{"formula": "CaNb2O6", "sg": "C2/m", "xc": "r²SCAN", "volume [A^3/atom]": 14, "measured": "CaNb2O6 (Pbcn): volume 12.41 Å³/atom (diffraction)"}
{"formula": "Al2SiS", "sg": "I-42d, No. 122", "xc": "MS-PBEl", "harmonic mean of the directional hole effective masses [m_e]": 0.639}
{"formula": "MgAgCl3", "sg": "R-3, No. 148", "case": "neutral chlorine-site vacancy, cell size N_atoms = 40", "xc": "GW (G0W0@r2SCAN)", "calculated energy of the lowest unoccupied state relative to the highest occupied state [eV]": 1.977}
{"formula": "Hf3Zr2Ti2N7", "sg": "C2/m", "case": "(100) surface, 9.8 Å film", "xc": "r²SCAN", "surface energy γ [J/m^2]": 2.1}
{"formula": "15R-ZnS", "case": "carbon substitutional on sulfur (site 4 of 5), doped with 20% carbon", "xc": "r²SCAN", "unit-cell parameter a [angstrom]": 3.790, "cell length c [angstrom]": 45.54, "⟨dNN⟩ (dopant site, 4-fold coordination) [angstrom]": 2.310, "lattice volume change on a per-atom basis [%]": -3.996}
{"formula": "Nb2Ni3Al", "sg": "P63/mmc", "xc": "DFT-LDA", "calculated band gap Eg [eV]": 0.0}
{"formula": "CeAl", "case": "(110) slab, about 9 Å thick, with lanthanum in place of the outermost cerium", "xc": "GGA-PBEsol", "average nearest-neighbor distance [angstrom]": 2.836, "thickness d from the bottommost to the topmost atom [angstrom]": 7.460, "shortest interatomic distance between a substituted site and the remainder of the film [angstrom]": 3.037}
{"formula": "Ba8Pd3Cu", "sg": "R-3m", "case": "Li substituting for Pd, 1 in 6", "xc": "SOGGA", "D(E) averaged from about 0.4 eV below to about 0.4 eV above EF [states/eV per atom]": 0.877}
{"formula": "Ti4SiC2Sb", "sg": "P-6m2", "xc": "GGA-PBEsol", "bulk modulus [GPa]": 162}
{"formula": "Y5Ni2As", "sg": "Fmmm, No. 69", "case": "neutral yttrium-site vacancy (3-fold site), cell size N_atoms = 32", "xc": "HSE", "D(E) averaged from about 0.4 eV below to about 0.4 eV above EF [states/eV per atom]": 0.617}
{"formula": "Ag2Cu3(10-11) slab", "sg": "R-3m, No. 166", "case": "9.4 Å thick film", "xc": "EAM (force field)", "surface energy γ [J/m^2]": 1.2}
{"formula": "Ti6RhCu(100) slab", "sg": "I4/mmm, No. 139", "case": "8.5 Å thick film", "xc": "r²SCAN", "surface energy γ [J/m^2]": 2.0}
{"formula": "MnCo2(010) slab", "sg": "Cmcm, No. 63", "case": "19.0 Å thick film", "xc": "GGA-PBEsol", "surface energy γ [J/m^2]": 3.4}
{"formula": "PtCu4", "sg": "I4/m, No. 87", "xc": "PET-OMAD-S (machine-learned potential)", "E_f [eV per atom]": -0.1}
{"formula": "Sc3ZrGe2C2", "sg": "P3m1, No. 156", "case": "hafnium substitutional on zirconium, 1 of 4 replaced", "xc": "SG4", "ΔE_sub [eV]": -0.1}
{"formula": "orthorhombic PbCl2(001) slab", "case": "14.9 Å thick film", "xc": "GGA-PBEsol", "surface energy γ [J/m^2]": 0.3}
{"formula": "rock salt InP", "case": "silver substitutional on indium, doped with 3.7% silver", "xc": "SOGGA", "remark": "doubtful", "D(E) averaged from about 0.4 eV below to about 0.4 eV above EF [states/eV per atom]": 0.428}
{"formula": "La3Y2", "sg": "R-3m, No. 166", "xc": "DFT-LDA", "D(E) averaged from about 0.2 eV below to about 0.2 eV above EF [states/eV per atom]": 1.598}
{"formula": "VCr3", "sg": "Cmcm, No. 63", "case": "neutral chromium-site vacancy (next to 4 Cr and 4 V), cell size N_atoms = 32", "xc": "r²SCAN", "mean outward NN displacement Δr around the defect [angstrom]": -0.044, "largest displacement magnitude among host-lattice atoms [angstrom]": 0.110}
{"formula": "Ru4Rh", "sg": "P-3m1, No. 164", "case": "platinum substitutional on ruthenium (site 1 of 4), doped with 12.5% platinum", "xc": "DFT-LDA", "D(E) averaged from about 0.4 eV below to about 0.4 eV above EF [states/eV per atom]": 1.036}
{"formula": "WRu2Zn(110) slab", "sg": "P4/mmm, No. 123", "case": "6.5 Å thick film", "xc": "HISS", "remark": "doubtful: it includes the strain energy of another functional's geometry", "surface energy γ [J/m^2]": 3.0}
{"formula": "TaPd2", "sg": "Fmmm, No. 69", "xc": "PET-OMAD-S (machine-learned potential)", "single-crystal elastic constant C11 [GPa]": 233.3, "single-crystal elastic constant C12 [GPa]": 253.9, "single-crystal elastic constant C13 [GPa]": 143.6, "single-crystal elastic constant C33 [GPa]": 362.3, "single-crystal elastic constant C44 [GPa]": 84.60}
{"formula": "CaScCu2Ge2", "sg": "P-3m1", "xc": "r²SCAN", "E_f [eV per atom]": -0.6}
{"formula": "TaWCo4(10-10) slab", "sg": "P-3m1, No. 164", "case": "12.1 Å thick film", "xc": "GGA-PBEsol", "WF [eV]": 4.4}
{"formula": "MgYPdAu", "sg": "F-43m", "xc": "r2SCAN+SOC", "remark": "doubtful: it includes the strain energy of another functional's geometry", "E_f [eV per atom]": -0.8}
{"formula": "SbGaTe3", "sg": "P21/m, No. 11", "case": "nanosheet, layer number N = 1", "xc": "HSE06+D3", "calculated Eg^dir [eV]": 0.981}
{"formula": "AgGaP2SeS5", "sg": "P1, No. 1", "xc": "rev-vdW-DF2", "volume [A^3/atom]": 21}
{"formula": "Sc4TeSe", "sg": "Cmcm, No. 63", "xc": "rMS-RPBEl", "remark": "doubtful: it includes the strain energy of another functional's geometry", "energy of mixing ΔE_mix (reference states: Sc2Te and Sc2Se, both in space group I4/mmm) [meV/atom]": 21.38}
{"formula": "zinc-blende InAs", "sg": "F-43m", "case": "Sb substituting for In, 1 in 16", "xc": "HSE", "remark": "doubtful: it includes the strain energy of another functional's geometry", "ΔE_sub [eV]": 2.2}
{"formula": "SnGe2(100) slab", "sg": "C2/m, No. 12", "case": "H-terminated 9.0 Å slab", "xc": "rMS-RPBEl", "calculated Eg^dir [eV]": 0.958}
{"formula": "Hf2WCr3", "sg": "R-3m, No. 166", "case": "neutral chromium-site vacancy, supercell size: 24 atoms, reference: pure elements", "xc": "HSE", "remark": "doubtful: it includes the strain energy of another functional's geometry", "defect formation enthalpy ΔHf [eV]": 3.1}
{"formula": "Pd3Sn2S2", "sg": "I213", "case": "neutral Sn-on-S antisite, 28-atom cell", "xc": "r²SCAN", "D(E) averaged from about 0.4 eV below to about 0.4 eV above EF [states/eV per atom]": 0.340}